Calculated properties

Task: estimate the r2SCAN+D3(BJ) result for Hg4Se3S (P-1) (remark: doubtful: the cells may differ in a second way, such as a distortion that only some of them made, so their differences needn't come from the stated change).
Answer: spectral reflectance at 589 nm 30.16 %

Task: estimate the vdW-DF-cx result for Sr₃NbN₃ (Cmcm) (remark: doubtful).
Answer: directionally averaged hole effective mass (harmonic mean) 1.336 m₀

Q: What does r2SCAN+rVV10 give for CaCrF₆ (R3̄)?
A: The formation energy per atom is -3.35 eV/atom.

Task: estimate the r2SCAN+SOC result for Cs₃RhClF₅ (Cm).
Answer: formation energy per atom -2.45 eV/atom

Task: estimate the DFT-r2SCAN result for NbMo₂SiC₄ (P3m1) (ordered P3m1 structure with 20% unlike-atom pairs).
Answer: cell volume per atom 12.5 Å3/atom

Task: estimate the RS-DDH result for B3 beryllium sulphide (-2% (001) biaxial strain).
Answer: calculated min. direct gap 7.013 eV

Q: What does DFT-HSE06 give for Y5Ti3N8 (R-3m)?
A: The DOS near E_F (about ±0.4 eV) is 0.221 states/eV per atom.

Task: estimate the DFT (LDA) result for AlBN₂ (P4̄m2) (+3% (110) biaxial strain).
Answer: cell volume per atom 8.1 Å3/atom

Task: estimate the OFR2 result for Sr₃Al₂Ge₂ (Immm) (-2.25% (100) biaxial strain).
Answer: DOS near E_F (about ±0.2 eV) 0.288 states/eV per atom

Task: estimate the PET-MAD-S 1.6 (machine-learned potential) result for ZnAlInS₂Te₂ (C2).
Answer: formation energy per atom -0.77 eV/atom

Q: What does WC give for LuFeSi (P4/nmm)?
A: The DOS near E_F (about ±0.2 eV) is 0.774 states/eV per atom.

Q: What does MS-PBEl give for Hf₂Sn₃S₁₀ (C2/m) (remark: doubtful: it includes the strain energy of another functional's geometry)?
A: The formation energy per atom is -0.78 eV/atom.

Q: What does OFR2 give for ZnBi₂ (P3̄m1) (sheared by +3.6% between the [11̄00] and [0001] axes) (remark: doubtful: the cells may differ in a second way, such as a distortion that only some of them made, so their differences needn't come from the stated change)?
A: The DOS near E_F (about ±0.2 eV) is 0.397 states/eV per atom.

Q: What does rVV10 give for Bi₄As₂Te₃ (P3̄m1)?
A: The modulus of rigidity (Hill average) is 24.18 GPa, the E_Hill is 60.22 GPa, the elastic stiffness constant C11 is 82.30 GPa, the elastic stiffness constant C12 is 21.93 GPa, the elastic stiffness constant C13 is 26.08 GPa and the elastic stiffness constant C33 is 49.70 GPa.

Q: What does DFT-r2SCAN give for K2NaLaF6 (I4/m)?
A: The calculated band gap E_g is 7.06 eV.

Q: What does DFT-r2SCAN give for Ti5Si (R32) (at 5 GPa)?
A: The unit-cell parameter a is 4.968 angstrom, the lattice parameter c is 13.14 angstrom, the crystallographic density D_x is 4.742 g/cm^3, the mean NN distance is 2.697 angstrom and the minimum Ti–neighbor distance d_min is 2.643 angstrom.

Q: What does MACE-MPA-0 (machine-learned potential) give for KAuSe (P4/nmm)?
A: The minimum optical phonon frequency ω_min at the Γ point (imaginary modes negative) is -42.36 cm^-1.

Task: estimate the EAM (force field) result for Mo₃Co₃Al₂ (R32).
Answer: minimum optical phonon frequency ω_min at the Γ point (imaginary modes negative) 87.89 cm^-1

Q: What does MACE-MPA-0 (machine-learned potential) give for HfPd₂Te₃Se₃ (P3m1) (remark: without LO-TO splitting)?
A: The highest-frequency Γ mode without LO–TO splitting is 189 cm^-1.

Task: estimate the mBJ result for K5AgO2Se (P4/mmm) (on the lattice of K5AgO2Po) (remark: doubtful).
Answer: directionally averaged hole effective mass (harmonic mean) 3.711 m₀

Task: estimate the vdW-DF-cx result for Pt₃Ag₅ (P4/mmm) (remark: doubtful).
Answer: DOS near E_F (about ±0.2 eV) 0.732 states/eV per atom

Q: What does PBEsol+DMFT give for Co₂Mn₃ (C2/m) (remark: not the ground state)?
A: The largest long-lived d-shell local moment in the paramagnetic state is 0.787 Bohr magnetons, the maximum instantaneous local moment of a d shell is 2.200 Bohr magnetons and the quasi-particle mass in units of the bare band mass is 1.837.

Q: What does DFT-HSE06 give for La2Rh4FeAs3 (P-4m2)?
A: The DOS near E_F (about ±0.2 eV) is 0.326 states/eV per atom.

Task: estimate the PET-OMat-S (machine-learned potential) result for Cr₂Fe₅Ni (I4/mmm).
Answer: formation energy per atom 0.04 eV/atom

Q: What does PBEsol+SOC give for NaCl-type plutonium monoantimonide?
A: The magnetic moment is 2.33 μB per atom.
As measured, it has a net moment of 0.335 μB/atom (by magnetisation measurements).

Q: What does r2SCAN+rVV10 give for MgMoO₄ (magnesium molybdate) (C2/c)?
A: The cell volume per atom is 11.6 Å3/atom.
As measured, MgMoO4 (C2/m) has a volume of 13.23 Å³/atom (293 K, diffraction).

Q: What does DFT-PBEsol give for TaTi3Si4C8 (R3m) (at 6 GPa)?
A: The calculated band gap E_g is 0.00 eV.

Task: estimate the DFT-HSE06 result for Hf₂V₂SiGe (I4mm) (remark: doubtful: it includes the strain energy of another functional's geometry).
Answer: formation energy per atom -0.79 eV/atom

Task: estimate the rSCAN result for Hg₃Mg₅S₇Se (P3m1).
Answer: calculated band gap E_g 0.95 eV

Task: estimate the OFR2 result for MgSc₂Ir (P4/mmm) (+1% (110) biaxial strain).
Answer: cell volume per atom 20.2 Å3/atom

Task: estimate the DFT-PBEsol result for LiSr₂CuO₄ (P4/mmm).
Answer: CBM effective mass 1.28 m₀

Task: estimate the HSE06+D3(BJ) result for C₈H₈Sb₂Se₂ (C2/c) (external pressure of 3 GPa).
Answer: DOS near E_F (about ±0.4 eV) 0.088 states/eV per atom